DFT results

HSE06 run on BaSrTe2 (space group R-3m) finished: lowest optical phonon at the zone centre (negative if imaginary) = 77.68 cm⁻¹
MACE-MPA-0 (machine-learned potential) run on AgAl6CuNb4 (space group C2/m) finished: bulk modulus = 149 GPa
EAM (force field) run on L12 Pd3Pt (space group Pm-3m), -3% biaxial strain in the (001) plane finished: volume = 14.4 Å³/atom
HSE06+D3 run on I8Li2ScY (space group C2/m) finished: calculated band gap = 2.86 eV
r2SCAN run on In4PAsSb2 (space group Pmm2), at 6 GPa finished: volume = 28.2 Å³/atom
PBEsol run on CdMgSSe (space group P3m1) finished: volume = 25.4 Å³/atom
OFR2 run on In2GaNSb2 (space group P3m1) finished: calculated band gap = 0.00 eV
PBEsol run on Al2AsSb (space group P3m1) finished: bulk modulus = 61 GPa
PET-OMat-S (machine-learned potential) run on InN3Sc2 (space group P-3m1), +1% uniaxial strain along [0001] finished: energy relative to the unstrained cell = 1.150 meV/atom, uniaxial stress, positive in tension = 3.122 GPa
GFN1-xTB (tight binding) run on Al3AsP2 (space group I-4m2), +1.5% biaxial strain in the (001) plane (remark: without LO-TO splitting) finished: highest zone-center phonon = 394 cm-1
revTPSS run on HgMg5O6 (space group P4/mmm) finished: density of states within about 0.4 eV of the Fermi level = 0.033 states/eV per atom
LDA run on cubic Rb2GeF6 (space group Fm-3m) (remark: doubtful) finished: hole mass (harmonic mean over directions) = 5.755 m_e
HSE06+BSE run on BaMg2O3 (space group Immm), -2.25% biaxial strain in the (010) plane, other dimensions held finished: binding energy of the lowest direct exciton = 0.605 eV, refractive index at 589 nm with excitons = 2.012
PBEsol+DMFT run on AuMnSb (space group P4/nmm) (remark: not the ground state) finished: calculated band gap = 0.00 eV
PET-OMat-S (machine-learned potential) run on Ge3Hg4SiTe4 (space group P3m1), -1.5% biaxial strain in the (0001) plane finished: volume = 29.5 Å³/atom
WC run on CuAu-ordered copper indium disulfide (remark: without LO-TO splitting) finished: highest zone-center phonon = 305 cm-1 [experiment: CuInS2 (I-42d): highest zone-centre phonon 328 cm⁻¹ (infrared spectroscopy)]